Simulation summary

Calculations on a neutral Fe vacancy in B2 CoFe in Pm-3m (32-atom cell, Co-rich) with GGA-PBEsol yield a formation energy of 1.71 eV.

With GGA-PBE, we obtain for CsSrF3 in Pm-3m a computed band gap of 6.21 eV.

Calculations on a (0 1 0)-oriented surface of ordered Mg₀.₈Zn₀.₂O in Immm (8.4 Å film) with LDA yield an ionization energy of 5.23 eV.

Calculations on neutral Si_Sn (next to 2 Si and 2 Sn) in ordered Sn₀.₃₇₅Si₀.₆₂₅ in P1 (32-atom cell, Si-rich) with GGA-PBE (remark: doubtful: it includes the strain energy of another functional's geometry) yield a formation energy of -0.08 eV.

With GLLB-SC, we obtain for a sheet of β-PbO (2 layers) (remark: doubtful) a hole mass (harmonic mean over directions) of 4.717 m_e.

With LDA, we obtain for Cu2 In1 La1 O4 in C2/m an electron effective mass of 0.49 electron masses.

With GGA-PBE, we obtain for cubic BaTiO₃ a volume of 13.0 Å³ per atom. Experiment gives BaTiO3 (Pm-3m) a volume of 12.86 Å³/atom (diffraction).

With LDA, we obtain for a sheet of α-MoO₃ (2 layers) an electron affinity of 7.10 eV. Experimentally, MoO3 (Pnma) has an electron affinity of 6.4 eV.

With r²SCAN, we obtain for F12 Hf1 K4 Zr1 in C2 (remark: doubtful: it includes the strain energy of another functional's geometry) an energy of mixing from K2HfF6 and K2ZrF6 in the C2/c structure of 0.017 meV/atom.

With GLLB-SC, we obtain for a sheet of S1 Se1 Zr1 in P3m1 (2 layers) an electron effective mass of 0.46 electron masses.

With GGA-PBEsol, we obtain for As2 Ga4 P1 Sb1 in P4̄2m an elastic constant C44 of 51.19 GPa, a Poisson's ratio (Hill average) of 0.246, a Vickers hardness (empirical estimate) of 6.138 GPa, a longitudinal speed of sound in a polycrystal of 4.837 km/s, a transverse speed of sound in a polycrystal of 2.806 km/s and an elastic Debye temperature of 324.2 K.

With LDA, we obtain for a sheet of Cl3 Sc1 in R3̄ (3 layers) a computed band gap of 3.62 eV.

With optB86b-vdW, we obtain for a (100) film of Ir1 Si1 (about 8 Å thick, with Al for the outermost Si) a work function of 4.67 eV.

With GGA-PBE, we obtain for Cl_O (next to 3 Mg and 1 Zn) in ordered Mg₀.₅Zn₀.₅O in P3m1 (1 in 16) a lattice constant a of 3.345 Å, a lattice constant c of 10.66 Å, a mean distance from the doped site to its 4 nearest neighbours of 2.389 Å and a change in volume per atom of 5.171 %.

Calculations on Cu2 F1 N1 in P4̄m2 with GGA-PBEsol yield a density of states within about 0.4 eV of the Fermi level of 0.354 states/eV per atom.

With GGA-PBE, we obtain for a (1 0 0)-oriented surface of Co3 Pd1 in Imm2 (3.9 Å film) a magnetic moment of 1.51 μB per atom.